Simulation summary

We ran GGA-PBEsol on zinc-blende CdTe [F-43m] (at 4 GPa) and found that its hole mass (harmonic mean over directions) is 0.160 m_e, its shear modulus (Hill average) is 11.98 GPa, its Young's modulus (Hill average) is 33.70 GPa, its elastic constant C11 is 68.72 GPa and its elastic constant C12 is 55.24 GPa. In experiments on CdTe (F-43m), the Young's modulus is 38.1 GPa (literature aggregate value). In experiments on CdTe (F-43m) at ambient pressure, the hole mass is 0.72 m_e and the shear modulus is 14.2 GPa. In experiments on CdTe (cubic, F-43m) at ambient pressure, the C12 is 36.8 GPa (single crystal). In experiments on CdTe (zincblende, F-43m) at ambient pressure, the C11 is 55.7 GPa (77 K).
When TiMoN2 [P-6m2, No. 187] is calculated with MACE-MPA-0 (machine-learned potential), the volume is 9.8 Å³ per atom.
We ran revTPSS on Na [Im-3m] (at 8 GPa) and found that its density of states within about 0.2 eV of the Fermi level is 0.360 states/eV per atom and its mean Fermi velocity is 11.68 10⁵ m/s.
We ran rev-vdW-DF2 on TaVSi [P3m1, No. 156] and found that its density of states within about 0.2 eV of the Fermi level is 0.606 states/eV per atom.
We ran RPBE on zinc-blende AlP ((001) biaxial strain, ε = -1%) and found that its calculated smallest direct gap is 3.085 eV. When unstrained AlP (F-43m) is measured, the smallest direct gap is 3.62 eV (experimental value from Madelung's handbook).
When AlB2-type NbB2 ([11-20] axis strained by +2%, remaining dimensions unchanged) is calculated with r²SCAN, the lowest optical phonon at the zone centre (negative if imaginary) is 395.9 cm⁻¹, the electron-phonon coupling constant λ is 0.844 and the electrons' mean free path at 300 K is 6.265 nm. When unstrained NbB2 (P6/mmm) is measured, the electron–phonon coupling constant is 0.36 (polycrystal, by McMillan's formula, McMillan formula from calorimetric Tc and Debye temperature).
We ran PBE0@PBE on Cs3KF4 [Pm-3m] and found that its calculated band gap is 8.03 eV.
We ran GGA-PBE on hcp Hf (pressure: 6 GPa) and found that its density of states within about 0.2 eV of the Fermi level is 0.766 states/eV per atom and its mean Fermi velocity is 3.690 10⁵ m/s.
When YGa2 [P6/mmm] is calculated with GGA-PBEsol, the volume is 20.2 Å³ per atom. Measurements on it find a volume of 21.10 Å³/atom (diffraction).
When CsAu [Pm-3m, No. 221] ((001) biaxial strain, ε = +0.5%) is calculated with HSE, the calculated smallest direct gap is 1.531 eV.
When α-Sn (-2.4% [110] uniaxial strain) is calculated with r²SCAN, the density is 5.632 g/cm³, the mean distance to the nearest neighbour is 2.826 Å, the shortest distance from Sn to its first shell of neighbours is 2.826 Å, the longest distance from Sn to its first shell of neighbours is 2.841 Å and the mean transverse strain is 0.628 %. Experiment gives unstrained Sn (α, Fd-3m) a density of 5.76 g/cm³ (293 K).
We ran GGA-PBEsol on β-SrCN2 ((0001) biaxial strain, ε = -1.6%) and found that its lattice constant a is 3.883 Å, its lattice constant c is 15.23 Å, its density is 3.198 g/cm³, its mean distance to the nearest neighbour is 1.575 Å, its shortest distance from Sr to its first shell of neighbours is 2.592 Å and its longest distance from Sr to its first shell of neighbours is 2.592 Å. In experiments on unstrained SrCN2 (R-3m), a = 3.973, c = 15.028 Å (293 K, diffraction).
When KTiS2 [P-3m1] is calculated with WC, the elastic Debye temperature is 431.1 K.
We ran vdW-DF-C09 on AlPO4 [I-4, No. 82] (remark: doubtful: it relaxed to a cell whose proportions differ from the given one's by over 8%) and found that its formation energy is -2.58 eV per atom. In experiments on AlPO4 (hexagonal, P3121), the formation enthalpy is -1734 kJ/mol (298.15 K).
We ran GGA-PBEsol on AlBNAs [R3m, No. 160] ([0001] axis strained by -3%, remaining dimensions unchanged) and found that its energy relative to the unstrained cell is 12.81 meV/atom and its uniaxial stress, positive in tension is -11.31 GPa.
When ZnSe (pressure: 0.5 GPa) is calculated with AM05, the mean electron effective mass is 0.10 electron masses. Measurements on ZnSe (F-43m) at ambient pressure find an electron mass of 0.13 m_e.